Simulation summary

PW91 run on Se1 Te1 Zn2 in R3m, no. 160, (11-20) facet, slab thickness = 4.2 Å finished: ionization potential = 5.68 eV
DFT (PBE) run on β-tin Si in I41/amd, Ga substituting for Si, 1 in 32 finished: substitution energy = 0.19 eV
PBE0@PBE run on BAlN2 in Pmn21, (100) surface, 9.9 Å film finished: ionization potential = 6.35 eV
PET-OMAD-S (machine-learned potential) run on Ge1 Pd2 Si1 in Pmc21, no. 26 finished: formation energy = -0.56 eV per atom
r2SCAN meta-GGA run on As5 In6 P1 in P3m1, no. 156, Ga substituting for In (site 2 of 6), 1/24 substitution finished: lattice constant a = 4.283 Å, lattice constant c = 20.96 Å, mean distance from the doped site to its 4 nearest neighbours = 2.478 Å, change in volume per atom = -0.910 %
DFT (PBEsol) run on A15 Nb3Pt in Pm-3n, neutral H interstitial, 32-atom cell finished: largest shift of a host atom = 0.182 Å
DFT (PBE) run on TiRuO4 in P-421m, neutral O vacancy (next to 2 Ru and 1 Ti), 24-atom cell finished: density of states within about 0.4 eV of the Fermi level = 0.511 states/eV per atom
DFT-LDA run on hafnium germanate in Cmmm, no. 65, neutral H interstitial, 24-site supercell, all Δμ = 0 relative to the elemental phases (remark: doubtful: it includes the strain energy of another functional's geometry) finished: formation energy = 0.26 eV
PET-OMat-S (machine-learned potential) run on wurtzite gallium phosphide, neutral P monovacancy, 36-atom host supercell, Ga-rich regime finished: formation energy = 2.31 eV
revPBE run on cobalt in Fm-3m, no. 225, (001) facet, slab thickness = 6.9 Å finished: calculated band gap = 0.00 eV [observed: bulk Co (A1, Fm-3m): band gap = 0 eV (metallic, no gap)]
PW91 run on Ba4 Br1 Cl1 F4 I2 in I4mm, no. 107 finished: mean electron effective mass = 0.50 electron masses
WC run on Al3 As4 In3 P2 in C222, no. 21 (remark: doubtful: it includes the strain energy of another functional's geometry) finished: formation energy = -0.34 eV per atom
DFT (PBEsol) run on Ca1 O6 Zn5 in P3m1, no. 156 finished: lattice constant a = 3.303 Å, lattice constant c = 15.97 Å
DFT (PBE) run on β-zirconium monosilicide in Cmcm, no. 63 finished: lattice constant a = 3.779 Å, lattice constant b = 9.961 Å, lattice constant c = 3.765 Å, density = 5.591 g/cm³, mean distance to the nearest neighbour = 2.600 Å, shortest distance between two atoms = 2.451 Å [observed: a = 3.764, b = 9.917, c = 3.748 Å (diffraction, on the paper's own axes); ZrSi (phase not stated): density = 5.56 g/cm³ (X-ray)]
r2SCAN+rVV10 run on Mo2 Ta3 in Fmmm, no. 69, (010) facet, slab thickness = 6.9 Å finished: density of states within about 0.2 eV of the Fermi level = 1.033 states/eV per atom
HSE06@PBE run on Mo1 O8 Te1 Zr1 in P3m1, no. 156, isolated sheet, layer count 2 finished: calculated band gap = 5.14 eV
DFT (PBEsol) run on Co1 Ni1 Si4 in P4/nmm, no. 129, (100) facet, slab thickness = 5.6 Å finished: mean distance to the nearest neighbour = 2.286 Å, distance between the film's outermost nuclei = 3.844 Å, shortest distance between two atoms = 2.259 Å
DFT-LDA run on gold(III) oxide in Fdd2, no. 43, (010) facet, slab thickness = 6.4 Å finished: electron affinity = 6.75 eV
DFT (PBE) run on Al1 In2 P3 in P-3m1, no. 164, (10-10) facet, slab thickness = 9.8 Å finished: density of states within about 0.2 eV of the Fermi level = 0.270 states/eV per atom
MS2 run on HfTi2VSi4 in Pmmm finished: density of states within about 0.4 eV of the Fermi level = 0.540 states/eV per atom
PBE+D3(BJ) run on F1 H4 P1 in P63mc, no. 186 finished: volume = 22.7 Å³ per atom
HSE06 hybrid DFT run on Hg2 Mg1 S1 Te2 in P3m1, no. 156, (11-20) facet, slab thickness = 6.7 Å finished: calculated band gap = 1.84 eV
DFT (PBEsol) run on Hf3 Sb2 W3 in R32, no. 155, Ge substituting for Sb, Ge doping level: 12.5% finished: lattice constant a = 7.404 Å, lattice constant c = 9.128 Å, mean distance from the doped site to its 12 nearest neighbours = 2.886 Å, change in volume per atom = -0.796 %
DFT (PBEsol) run on B3 N2 P1 in P3m1, no. 156, (11-20) facet, slab thickness = 4.1 Å finished: surface energy = 1.23 J/m²